DD-RSH-CAM with spin-orbit coupling run on demicheleite-(Br) (BiSBr) (space group Pnma), on the r2SCAN+rVV10 structure finished: calculated least direct gap = 2.40 eV; vs experiment: BiSBr (Pnma): smallest direct gap = 1.97 eV (nanostructure, diffuse reflectance)
LAK run on MnPS3 (space group C2/m), using the r2SCAN-rVV10 relaxed structure finished: calculated least direct gap = 2.22 eV; vs experiment: optical gap = 3.0 eV (monoclinic)